Pb₄SSeTe₂ (space group No. 47) / PET-OMAD-S (machine-learned potential) / volume: 30.5 Å³/atom
FrCsH₂O₂ (space group No. 8) / HSE06 hybrid DFT / volume: 20.2 Å³/atom
Hf₂CoRh (space group No. 123) / r2SCAN meta-GGA / volume: 16.2 Å³/atom
PbZrO₃ (space group No. 38) / r2SCAN meta-GGA / volume: 14.7 Å³/atom; vs experimental value: volume = 14.36 Å³/atom (diffraction)
CoCu₃Al₄ (space group No. 123) / DFT (PBEsol) / volume: 12.5 Å³/atom
ScZr4N4 (space group I4/m) / r2SCAN meta-GGA / volume: 13.4 Å³/atom
MgAgAs-type LuPtSb / MACE-MPA-0 (machine-learned potential) / volume: 23.0 Å³/atom
CuSiP2 (space group I-42d) / r²SCAN+D3(BJ) / volume: 17.4 Å³/atom
Ca4Ru4B3C (space group I4mm) / DFT (PBEsol) / volume: 20.4 Å³/atom
Sb₂SeTe₂ (space group No. 12) / PET-OMAD-S+D3(BJ) (machine-learned potential) / volume: 28.0 Å³/atom; vs experimental value: Sb2SeTe2 (R-3m): volume = 30.32 Å³/atom (302 K, diffraction)
Sr₄SiGeO₈ (space group No. 65) / DFT (PBEsol) / volume: 12.4 Å³/atom
CoNi₃ (space group No. 139) / EAM (force field) / volume: 11.0 Å³/atom
Sr₂Mg₅Ag₅ (space group No. 47) / BEEF-vdW / volume: 24.6 Å³/atom
Mg2AsP7 (space group P1) / DFT (PBEsol) / volume: 19.8 Å³/atom
Sc₃Se₂S (space group No. 71) / MACE-MPA-0 (machine-learned potential) / volume: 19.6 Å³/atom
ScPd₂In₂ (space group No. 164) / r2SCAN meta-GGA / volume: 20.0 Å³/atom